Crystal, Space group, Case, Functional, Remark, Calculated Eg [eV], observed
NiPdGeSi (010) surface, Pmn21, d_slab = 5.7 Å, PBE, -, 0.00, -
ZnMgSe2, -, "(11-20) thin film, ≈8-Å-thick layer", PBEsol, -, 2.39, -
scandium(III) chloride, R-3, "atomically thin sheet, 1L nanosheet", PBE+D3(BJ), -, 3.84, -
TiHfN (100) surface, Cmmm, d_slab = 7.0 Å, PBEsol, -, 0.00, -
CdH2, Fm-3m, "(111) surface, 17.5 Å film", PBE, -, 0.00, -
AlSc4N5 (110) surface, I4/m, d_slab = 19.6 Å, PBEsol, -, 0.39, -
titanium disilicide, -, "(001) thin film, approx. thickness 8 Å, Zr instead of the outermost Ti", PBE+SOC, -, 0.00, -
Al2GaInN4, P3m1, -, PBE, -, 1.19, -
Co4HfZrGe4, Cmmm, -, PBEsol, -, 0.00, -
CaMn2P2, P-3m1, "(11-20) surface, 7.5 Å film", PBE, -, 0.00, -
CdGeBr4Cl2, -, atomically thin sheet, PBEsol, -, 1.83, -
CrReO6, P21/m, -, r2SCAN+rVV10, -, 0.00, -
rosiaite-type lead metaantimonate (11-20) surface, -, d_slab = 10.8 Å, HSE06, -, 3.53, "PbSb2O6 (P-31m): optical gap 3.54 eV (taking the edge as indirect, at an unstated temperature, by diffuse reflectance, on a powder)"
SnGe3O8, P2, -, HSE06, -, 3.50, -
Fe4Mn3 (0001) surface, R-3m, d_slab = 5.6 Å, optB86b-vdW, doubtful, 0.00, -
V2FeMnLi2O8, C2/m, -, PBEsol, -, 0.00, -
rhombohedral bismuth triselenide, R-3m, -, HSE06@PBE, -, 0.52, band gap 0.3 eV (298 K)
SnSSe, P63mc, "sheet, 1 layer", LDA, -, 0.86, "SnSSe (alloy, P-3m1): band gap 1.59 eV (nanostructure, diffuse reflectance)"
AlZr, P4/mmm, -, r2SCAN+rVV10, -, 0.00, "AlZr (Cmcm): band gap 0 eV (metallic, no gap)"
WSiC2, R3m, "(11-20) surface, 6.2 Å film", PBEsol, doubtful: the gap is so narrow that the bands may be crossed or inverted, 0.08, -
YLu2N3 (010) surface, Immm, d_slab = 4.8 Å, PBE, doubtful, 0.55, -
NaCl-type lithium bromide, -, -, PBE, -, 5.15, band gap 7.6 eV
AlH3, R-3c, "(11-20) surface, 4.5 Å film", HSE06@PBE, -, 4.13, "bulk AlH3 (R-3c): optical gap 3.72 eV (powder, UV-vis diffuse reflectance absorption edge)"
rutile GeO2, P42/mnm, "(100) surface, 11.1 Å film", PBEsol, -, 2.08, "bulk GeO2 (rutile, P42/mnm): band gap 4.68 eV (10 K, optical absorption)"